DFT (PBE) gives Mn₃Au₂Al in Fd3̄m a cell length a of 11.71 Å. GFN1-xTB (tight binding) predicts that B1 InN (-1.5% biaxial strain parallel to (001)) has an E(ε) − E(0) of 6.214 meV atom⁻¹ and a half-trace of the in-plane stress tensor (compression negative) of -5.098 GPa. r2SCAN meta-GGA gives hexagonal TaSi₂ a density of states within about 0.2 eV of the Fermi energy of 0.339 states/eV per atom. SCAN gives ordered In₀.₅Ga₀.₅Se in P4/mmm (+4.5% biaxial strain parallel to (001)) (remark: doubtful) an average vF of 8.189 10⁵ m/s and an E(ε) − E(0) of 19.11 meV atom⁻¹. Measurements on unstrained ZnS (F-43m) find a band gap of 3.7 eV (295 K, optical transmission). DFT (PBEsol) predicts that 18R-ZnS (+1% uniaxial deformation along [0001]) has a computed Eg^dir of 2.056 eV. DFT (PBEsol) gives ordered Ba₀.₅Sr₀.₅TiO₃ in Fm3̄m a mean atomic volume of 12.2 Å³ per atom. DFT (PBEsol) predicts that Ti₃CN in R3̄ has an E_form of -1.20 eV per atom. MACE-MPA-0 (machine-learned potential) gives Mn₂CoCuGe₂ in P6̄m2 (remark: without LO-TO splitting) an ω_max(Γ) of 248 cm^-1. r2SCAN meta-GGA predicts that InAuO in Cmme (at p = 6 GPa) has a cell length a of 6.045 Å, a b-axis lattice constant of 8.581 Å, a cell length c of 4.187 Å, a volumetric mass density of 10.02 g cm⁻³, a mean nearest-neighbour (NN) spacing of 2.105 Å and a shortest In–neighbor distance in the first coordination shell of 2.273 Å. MACE-MPA-0 (machine-learned potential) gives FeIrNi₂ in Pmm2 (+0.5% uniaxial deformation along [010]) an E(ε) − E(0) of 0.206 meV atom⁻¹ and a uniaxial normal stress (compression negative) of 1.083 GPa. LAK gives Cr₃NiAs₄ in P3̄m1 a total magnetic moment per atom of 1.27 Bohr magnetons per atom. In the lab, unstrained WS2 (3R, R3m) shows an electronic permittivity of 6.8 (along c, 77 K, derived from reflectance at 0.83 um, liquid-nitrogen temperature). PBE+D3(BJ) predicts that WS2 in P63/mmc (+1.5% biaxial strain in the (0001) plane) has a lowest q = 0 optical phonon frequency ν_opt (minus sign if imaginary) of 29.30 cm^-1 and a mean high-frequency relative permittivity of 11.79. SCAN predicts that La₃AgSnS₇ in P6₃ has a computed Eg^dir of 2.397 eV. PBE+D3(BJ) gives VSn₃S₆Se₂ in P2/m (-0.8% biaxial strain parallel to (001)) a total magnetic moment per atom of 0.06 Bohr magnetons per atom. As measured, TlF (Pbcm) has a density of 8.23 g/cm³ (277 K). r2SCAN+rVV10 predicts that TlF in Fm3̄m has a cell length a of 5.512 Å, a volumetric mass density of 8.857 g cm⁻³ and a mean nearest-neighbour (NN) spacing of 2.756 Å. DFT (PBE) predicts that ordered Hf₀.₅Zr₀.₂₅Ti₀.₂₅O₂ in R3m (at p = 4 GPa) has a computed Eg of 1.96 eV. HSE03 predicts that NiSb2O6 in P-31m (on the lattice of NiAs2O6) has a total magnetic moment per atom of 0.22 Bohr magnetons per atom. MACE-MPA-0 (machine-learned potential) predicts that Pb2ZrTiO6 in I4mm has an E_form of -2.51 eV per atom. When As2O3 (phase not stated) is measured, the formation enthalpy is -154.67 kcal/mol. DFT (PBEsol) predicts that As₂O₃ in Pccn has an E_form of -1.15 eV per atom. PET-OMat-S (machine-learned potential) gives Sr₂Ag₅Zn₅ in P6mm a Hill shear modulus of 24.70 GPa, a Young's modulus (Voigt–Reuss–Hill average) of 64.92 GPa, an elastic constant C11 of 86.67 GPa, an elastic constant C12 of 36.87 GPa, an elastic constant C13 of 44.10 GPa and an elastic constant C33 of 104.7 GPa. DFT (PBEsol) gives ZrMoCN in P3m1 an E_form of -0.54 eV per atom. RPBE gives a sheet of PbCl2 (+0.5% uniaxial strain along a shortest lattice vector) an E(ε) − E(0) of -0.041 meV atom⁻¹ and a uniaxial stress (tension positive) of 0.086 N/m. PET-OMat-S (machine-learned potential) gives In₂GaAl₃N₆ in Cm an E_form of -0.75 eV per atom. DFT (PBE) predicts that MoAg in Pmma has a density of states within about 0.2 eV of the Fermi energy of 0.821 states/eV per atom and an average vF of 3.866 10⁵ m/s. As measured, HgSe (F-43m) has a band gap of 0.0 eV (zero-gap material). DFT-LDA gives cinnabar-type HgSe in P3221 a computed Eg of 0.54 eV. DFT-LDA predicts that In3AlO6 in R3 has an electron effective mass of 0.22 m0. GFN1-xTB (tight binding) gives ordered In₀.₇₅Ga₀.₂₅P in R3m (-1.5% uniaxial deformation along [0001]) a mean atomic volume of 25.2 Å³ per atom. DFT (PBE) gives ordered Cd₀.₅Zn₀.₅O in Pmc2₁ (+2.25% biaxial strain parallel to (010)) (remark: doubtful: so small a gap may close between the k-points) a computed Eg of 0.04 eV. rSCAN predicts that La5LuO9 in R3 has an electron effective mass of 1.23 m0. HSE06 hybrid DFT gives Al4SbAs3 in P-43m (+1.5% uniaxial strain along [001]) a computed Eg of 1.37 eV. rev-vdW-DF2 gives GaBN2 in Aem2 a mean atomic volume of 10.9 Å³ per atom. DFT-LDA gives hexagonal FeTe (P63/mmc symmetry prior to optimization) a total magnetic moment per atom of 0.64 Bohr magnetons per atom.